Within DFT-PBE, InGaAsP (Cm) is found to have a density of 4.827 g/cm³, a mean distance to the nearest neighbour of 2.472 Å, a lattice constant a of 13.57 Å, a lattice constant b of 8.224 Å, a lattice constant c of 9.855 Å and a β of the conventional cell of 133.4 °.
NbWS3Te (Pm) (+0.5% biaxial strain in the (001) plane) was studied in PBE+D3(BJ), where its volume equals 19.6 Å³ per atom.
Within PET-OMat-S+D3(BJ) (machine-learned potential), arsenic monoselenide (AsSe) (P-3m1) is found to have a volume of 22.4 Å³ per atom. In experiments on AsSe (P21/c), the volume is 26.63 Å³/atom (diffraction).
pyrochlore Y2Mn2O7 (spins alternating (001) planes) was studied in PBE+U, where its largest spin moment on one atom equals 2.723 μB.
Mn2SeTe (P-6m2) was studied in DFT-PBEsol, where its largest spin moment on one atom equals 3.883 μB.
tin(II) telluride (SnTe) (Fm-3m) (on the lattice of GeTe) was studied in DFT-PBEsol, where its mean distance to the nearest neighbour equals 2.948 Å and its mean distance from the Sn site to its 6 nearest neighbours equals 2.948 Å.
Within HSE06@PBE, Cs2MgH2F2 (I4/mmm) (+3% uniaxial strain along [001], other dimensions held) is found to have a theoretical band gap of 4.86 eV.
Al3PAs2 (Imm2) (-2% uniaxial strain along [010]) was studied in PET-OMAD-S (machine-learned potential), where its energy relative to the unstrained cell equals 2.837 meV/atom and its uniaxial stress, positive in tension equals -2.080 GPa.